Simulation summary

Within r2SCAN, AuHf8Ti15O48 (Cm) is found to have a ΔH_f of -3.28 eV atom⁻¹.
Sr2PdO3 (Immm) was studied in HSE06, where its calculated band-gap energy equals 2.05 eV.
Within r2SCAN+U, the (10-11) surface of ErFe3(BO3)4 (R32) (remark: with the H2O split) is found to have an E_ads(H2O) on a metal or metalloid ion of -1.38 eV and an E_ads(H2O) − E_ads(NH3) on a metal or metalloid ion of 0.18 eV.
Within r2SCAN, CsDyZnO3 (cesium dysprosium zinc oxide) (#63) is found to have an energy of the self-trapped hole level above the valence band maximum of 1.98 eV and a hole self-trapping energy of 0.742 eV.
Within HSE06, Li2TeO4 (lithium tellurate) (#91) is found to have an atomic volume of 10.8 A^3/atom. Experimentally, Li2TeO4 (P4122) has a volume of 10.82 Å³/atom (diffraction).
Within r2SCAN+U, PrY15Mo16O48 (Cm) is found to have an atomic volume of 12.4 A^3/atom.
Within r2SCAN+rVV10, Co2TcTe4 (cobalt technetium telluride) (#12) is found to have a theoretical density of 7.36 g/cm^3, an energy above the lowest-energy combination of other phases of 166 meV/atom, an energy of cohesion of 3.85 eV atom⁻¹ and a D(E_F) of 0.40 per eV per atom.
Hf36F (hafnium fluoride) (#164) (nonmagnetic calculation) was studied in r2SCAN, where its theoretical density equals 13.19 g/cm^3, its energy of cohesion equals 6.32 eV atom⁻¹ and its D(E_F) equals 0.612 per eV per atom.